PBE0@PBE run on rhombohedral ordered GaTe0.5Se0.5 (R3m), nanosheet, 1-layer finished: computed bandgap = 2.65 eV [measured: GaTe0.5Se0.5 (alloy, monoclinic, C2/m): band gap 1.8 eV (nanostructure, photoluminescence)]
HSE06+D3(BJ) run on monoclinic SnSSe (P21/m), nanosheet, 1-layer finished: computed bandgap = 1.65 eV [measured: SnSSe (alloy, P-3m1): band gap 1.59 eV (nanostructure, diffuse reflectance)]
HSE06 run on orthorhombic BaBiO2Cl (100) (Cmcm), 8.7 Å thick film finished: computed bandgap = 2.49 eV [measured: bulk BaBiO2Cl (Cmcm): band gap 3.71 eV (powder, UV-vis diffuse reflectance)]
PBE run on Co2Si-type dinickel germanide (001), 10.9 Å thick film finished: computed bandgap = 0.00 eV